Simulation summary

When Ge2SSe (Pmn21) is calculated with GLLB-SC, the directionally averaged hole effective mass (harmonic mean) is 0.330 m_0.
When ordered Ge0.2Si0.8 (R3m) (+2% biaxial strain in the (10-10) plane) is calculated with mBJ, the directionally averaged hole effective mass (harmonic mean) is 0.227 m_0.
We ran optB88-vdW on MoWS4 (P-6m2) (+1.6% biaxial strain in the (0001) plane, other dimensions held) and found that its directionally averaged hole effective mass (harmonic mean) is 0.687 m_0.
When SrPbGeO4 (P212121) (+0.75% biaxial strain in the (010) plane) is calculated with PBE (remark: doubtful), the directionally averaged hole effective mass (harmonic mean) is 1.978 m_0.
We ran PW91 on cadmoselite (cadmium(II) selenide) and found that its directionally averaged hole effective mass (harmonic mean) is 0.166 m_0. Experiment gives CdSe (P63mc) a hole mass of 0.6 m_e.
We ran PBE+D3(BJ) on ordered MoS1.5Te0.5 (Imm2) and found that its directionally averaged hole effective mass (harmonic mean) is 2.639 m_0.
We ran PBE on ordered Mg0.375Zn0.625O (P3m1) (+2% uniaxial strain along [1-100]) and found that its directionally averaged hole effective mass (harmonic mean) is 0.853 m_0, its strain-induced change in total energy is 1.932 meV per atom and its longitudinal stress in uniaxial tension (+) or compression (−) is 2.198 GPa.
We ran PBEsol on BaPbSn2O6 (Pm) and found that its directionally averaged hole effective mass (harmonic mean) is 1.237 m_0.
We ran GLLB-SC on AuAlCl4 (C2/m) (at 1 GPa) and found that its directionally averaged hole effective mass (harmonic mean) is 2.576 m_0.
When ordered Cd0.5Zn0.5Te (P3m1) is calculated with r²SCAN, the directionally averaged hole effective mass (harmonic mean) is 0.305 m_0.
When ZnSiN2 (zinc silicon nitride) (P3m1) is calculated with PBE, the directionally averaged hole effective mass (harmonic mean) is 0.589 m_0.
We ran PBEsol on ordered In0.125Al0.875N (P3m1) (-2% biaxial strain in the (10-10) plane) and found that its directionally averaged hole effective mass (harmonic mean) is 0.811 m_0 and its mean in-plane normal stress in the tension-positive convention is -7.726 GPa.
When InGa4AlN6 (P3m1) is calculated with PBEsol, the directionally averaged hole effective mass (harmonic mean) is 0.581 m_0.
When Pb2AsVO6 (Amm2) is calculated with WC, the directionally averaged hole effective mass (harmonic mean) is 0.576 m_0.
When NaLaHf2O6 (P4/mmm) is calculated with r²SCAN (remark: doubtful), the directionally averaged hole effective mass (harmonic mean) is 1.671 m_0.
When Pb3SnTi2O9 (Pmm2) is calculated with LDA (remark: doubtful), the directionally averaged hole effective mass (harmonic mean) is 0.510 m_0.
We ran PBE+D3(BJ) on ordered SnS1.25Se0.75 (P3m1) (+2.4% biaxial strain in the (0001) plane) (remark: doubtful) and found that its directionally averaged hole effective mass (harmonic mean) is 0.616 m_0.
When AlB3N3P (Pmm2) is calculated with r2SCAN+D3(BJ) (remark: doubtful), the directionally averaged hole effective mass (harmonic mean) is 0.437 m_0.
When GaIn6P7 (R3m) (-0.8% biaxial strain in the (0001) plane) is calculated with r²SCAN, the directionally averaged hole effective mass (harmonic mean) is 0.193 m_0.
We ran PBE on Ga2AlN3 (Cm) and found that its directionally averaged hole effective mass (harmonic mean) is 0.618 m_0.
When Li5PS4Cl2 (Amm2) (+1.5% uniaxial strain along [010], other dimensions held) is calculated with r²SCAN (remark: doubtful), the directionally averaged hole effective mass (harmonic mean) is 1.605 m_0.
We ran LDA on ordered In0.5Ga0.5P0.625As0.375 (P1) and found that its directionally averaged hole effective mass (harmonic mean) is 0.107 m_0.
When GaB3N2P2 (Pmm2) (at 4 GPa) is calculated with rVV10, the directionally averaged hole effective mass (harmonic mean) is 0.344 m_0.
When ordered Sc0.5Al0.5N (Cm) is calculated with PBE (remark: doubtful), the directionally averaged hole effective mass (harmonic mean) is 1.479 m_0.
We ran WC on wurtzite ZnS (P63mc) and found that its directionally averaged hole effective mass (harmonic mean) is 0.436 m_0. When it is measured, the hole mass is 1.4 m_e (along c, top).
When BiSeI (bismuth selenide iodide) (Pnma) (+1.6% uniaxial strain along [010], other dimensions held) is calculated with LDA (remark: doubtful), the directionally averaged hole effective mass (harmonic mean) is 0.690 m_0.
We ran PBEsol on HfTiSe4 (Pc) (remark: doubtful: the gap is so narrow that the bands may be inverted) and found that its directionally averaged hole effective mass (harmonic mean) is 0.793 m_0.
We ran r2SCAN+rVV10 on ordered Sn0.5Ge0.5O (P4/nmm) (+1.6% biaxial strain in the (001) plane) (remark: doubtful) and found that its directionally averaged hole effective mass (harmonic mean) is 0.870 m_0.
When Ga2Al2AsP3 (Fmm2) (-1% uniaxial strain along [010]) is calculated with PBE+D4, the directionally averaged hole effective mass (harmonic mean) is 0.257 m_0, the strain-induced change in total energy is 0.826 meV per atom and the longitudinal stress in uniaxial tension (+) or compression (−) is -1.288 GPa.
We ran r²SCAN on thortveitite-type Mg2As2O7 (C2/m) (+2% uniaxial strain along [100], other dimensions held) (remark: doubtful) and found that its directionally averaged hole effective mass (harmonic mean) is 2.645 m_0.
When a sheet of Ga4TeSe2S is calculated with PBE, the directionally averaged hole effective mass (harmonic mean) is 0.223 m_0.
We ran LDA on AlB2N2P (Amm2) (remark: doubtful) and found that its directionally averaged hole effective mass (harmonic mean) is 0.591 m_0.